First-principles data

N12 gives a neutral Mg-on-Cu antisite in MgH6Cu3O6Cl2 (P-3m1) (36-atom cell) a total spin moment ms of the cell of 4.999 μB and a highest spin moment of any atom of 0.580 μB.

r²SCAN predicts that CdSiP2 (I-42d) has a cell volume per atom of 21 Å³ per atom.

r²SCAN predicts that Sn2GeSiO8 (P2/m) has a ΔEf of -2.0 eV/atom.

r²SCAN predicts that As substituting for Sb in Pd6SiSb2 (P31m) (1 in 12) has an average DOS within approximately ±0.4 eV of the Fermi level of 0.338 states/eV per atom.

PBEsol+DMFT gives gadolinium cuprate (I4/mmm) a largest persistent d-electron local moment in the paramagnet of 0.219 μB, a maximum instantaneous local moment of a d shell of 0.787 μB and a ratio of the quasiparticle effective mass to the band mass of 1.925.

HSE predicts that TaPd2 (Fmmm) has a cell volume per atom of 16 Å³ per atom. In experiments on TaPd2 (Immm), the volume is 15.36 Å³/atom (diffraction).

r²SCAN gives intermetallic Ta4VMn5 (P4/mmm) an average DOS within approximately ±0.2 eV of the Fermi level of 0.241 states/eV per atom.

r²SCAN predicts that a film with its surfaces parallel to the (10-10) planes of intermetallic TiNbNi2Zn2 (~15 Å thick, outermost Ni replaced by Pd) has a WF of 4.7 eV.